DFT results

PBEsol+SOC predicts that Ti4Co3Cu (Pmmm) (+4.5% shear strain between [100] and [010]) has a density of states within about 0.2 eV of the Fermi level of 1.104 states/eV per atom and a largest orbital moment on one atom, in size of 0.027 μB.
MS-PBEl predicts that TiNi2Al3 (P4/mmm) has a volume of 13 Å³/atom.
HISS gives Nb (Fddd) a density of states within about 0.2 eV of the Fermi level of 0.855 states/eV per atom and a mean Fermi velocity of 6.480 10⁵ m/s.
HSE06 predicts that monoclinic In5GaAs2P2Sb2 (C2) has a calculated band gap of 0.5 eV.
HSE06 predicts that rhombohedral KHBr2 (R-3m) (with the lattice vectors of KHCl2) has a lowest optical phonon at the zone centre (negative if imaginary) of 73.07 cm⁻¹.
DD-r2SCANH predicts that Ba4SrO5 (I4/m) has a calculated smallest direct gap of 4.575 eV.
PBEsol gives tetragonal Pb5C4Ge (I-4m2) (+0.5% equibiaxial strain in (001)) (remark: without LO-TO splitting) a highest zone-center phonon frequency of 504 cm-1.
r2SCAN predicts that tetragonal EuCuSF (P4/nmm) has a net magnetic moment of 1.8 μB/atom.
r2SCAN predicts that Zr3NbN2 (Amm2) has a volume of 15 Å³/atom.
MVS predicts that L12 CrPd3 (remark: not the ground state) has a density of states within about 0.2 eV of the Fermi level of 1.525 states/eV per atom, a mean Fermi velocity of 2.443 10⁵ m/s, a spin polarisation near the Fermi level of 54.77 % and a largest spin moment on one atom of 3.568 μB.
WC predicts that ZrSi (Fm-3m) has a volume of 19 Å³/atom. Experimentally, ZrSi (Cmcm) has a volume of 17.49 Å³/atom (diffraction).
mBJ gives Ta2Nb2Co4SiGe3 (I-42m) a mean electron effective mass of 0.26 m_e.
OFR2 gives cubic Mg2AuAg (Fm-3m) (initially in the Fm-3m phase) a formation energy of -0.4 eV/atom.
SevenNet-l3i5 (machine-learned potential) predicts that orthorhombic MnIr2 (Cmmm) (+3.6% uniaxial deformation along [010]) has an energy relative to the unstrained cell of 13.66 meV/atom and a uniaxial stress, positive in tension of 9.060 GPa.
mBEEF gives Zr2InC (R3m) (remark: doubtful: it includes the strain energy of another functional's geometry) a formation energy of -0.8 eV/atom.
PET-OMAD-S (machine-learned potential) predicts that monoclinic CsAgAsCl6 (C2) (+1% strain along the [001] axis, no transverse cell relaxation) (remark: without LO-TO splitting) has a highest zone-center phonon frequency of 273 cm-1.